Simulation summary

Experimentally, SnS2 (P-3m1) has a highest zone-centre phonon of 339 cm⁻¹ (single crystal, room-temperature far-infrared reflectivity). With DFT-r2SCAN, we obtain for tin disulfide (SnS2) (Pnnm, no. 58) (remark: without LO-TO splitting) a top optical phonon of 453 cm-1. With DFT-r2SCAN, we obtain for InAuLaSr (F-43m, no. 216) a volume of 29.6 Å³/atom. Calculations on CdMg2Ba3O6 (C2, no. 5) with CAM-B3LYP yield a computed band gap of 7.03 eV. With HLE16, we obtain for HfZn6O8 (Fm-3m, no. 225) a computed band gap of 2.93 eV. Calculations on MgTeSe4 (P2/c, no. 13) with PET-OMat-S (machine-learned potential) yield a lowest optical phonon at the zone centre (negative if imaginary) of 37.24 cm⁻¹. Calculations on YAcNa2Te3S (Pm, no. 6) with DFT-r2SCAN yield a mean electron mass of 0.52 m_e. Calculations on Al2Ir5La (I4/mmm, no. 139) with SG4 yield a volume of 15.3 Å³/atom. With DFT-PBEsol, we obtain for δ-AuSn (P63/mmc) (+1% uniaxial strain along [11-20]) (remark: doubtful: the k-mesh, or the interpolation on it, may be too coarse) an energy relative to the unstrained cell of 0.086 meV/atom and a uniaxial stress, positive in tension of 0.263 GPa. Calculations on CrV4 (I4/m, no. 87) with HSEsol yield a density of states within about 0.2 eV of the Fermi level of 0.969 states/eV per atom. With DFT-r2SCAN, we obtain for HgPb5S6 (P-3m1, no. 164) a volume of 25.6 Å³/atom. With PET-OMAD-S (machine-learned potential), we obtain for Zr3MgN (Pmmm, no. 47) ((100) plane strained biaxially by -3.6%, remaining dimensions unchanged) (remark: without LO-TO splitting) a top optical phonon of 627 cm-1. With PET-MAD-S 1.6 (machine-learned potential), we obtain for SnHgCu2S3Te (Cm, no. 8) a volume of 23.4 Å³/atom. Calculations on Ir2RuW (P4/mmm, no. 123) with DFT-r2SCAN yield an energy of formation of -0.28 eV/atom. With DFT-PBEsol, we obtain for Al2NP (P3m1, no. 156) (-0.8% (11-20) biaxial strain) a lowest optical phonon at the zone centre (negative if imaginary) of 143.7 cm⁻¹. Calculations on AuAsTe4 (C2/m, no. 12) (+0.75% strain applied along the [100] axis) with MACE-MPA-0 (machine-learned potential) yield a volume of 27.6 Å³/atom. With r²SCAN+SOC, we obtain for AlScGe (P-62m, no. 189) a density of states within about 0.2 eV of the Fermi level of 0.391 states/eV per atom. Calculations on SnAlNaTeSe3 (P1, no. 1) (under 4 GPa) with DFT-HSE06 yield a computed smallest direct gap of 2.743 eV. With WC, we obtain for HgMg3Te4 (P-43m, no. 215) (+3% strain applied along the [001] axis) a volume of 33.8 Å³/atom. With DFT-PBEsol, we obtain for Al3GaSb4 (P3m1, no. 156) a volume of 29.0 Å³/atom. With DFT-HSE06, we obtain for Ga4AlP5 (I-4) a computed band gap of 2.30 eV. Calculations on Lu2S2O6ClF (Pm, no. 6) with DFT-PBEsol yield an elastic Debye temperature of 273.1 K. Calculations on Ta2ZrC (P63/mmc, no. 194) with optB88-vdW yield a density of states within about 0.2 eV of the Fermi level of 1.005 states/eV per atom. Calculations on InZn2AgSe4 (I-42m, no. 121) (-4.5% (001) biaxial strain) with DFT-HSE06 yield a strain normal to the (001) plane of 5.526 %. With DFT-r2SCAN, we obtain for AlBN2 (R3m, no. 160) (-0.8% strain applied along the [0001] axis) an energy relative to the unstrained cell of 1.176 meV/atom and a uniaxial stress, positive in tension of -5.437 GPa.